Computed values

When Sc2NF (R-3m) is calculated with r2SCAN, the volume is 12 Å³/atom. When Bi2Fe4O9 (Pbam) is calculated with r²SCAN+U, the volume is 14 Å³/atom. In experiments on Bi2Fe4O9 (Pbam), the volume is 13.34 Å³/atom (diffraction). We ran r²SCAN+rVV10 on SbHPOCl3F6 (Pnma) and found that its volume is 17 Å³/atom. When HfFe6Ga6 (Immm) is calculated with r2SCAN, the volume is 14 Å³/atom.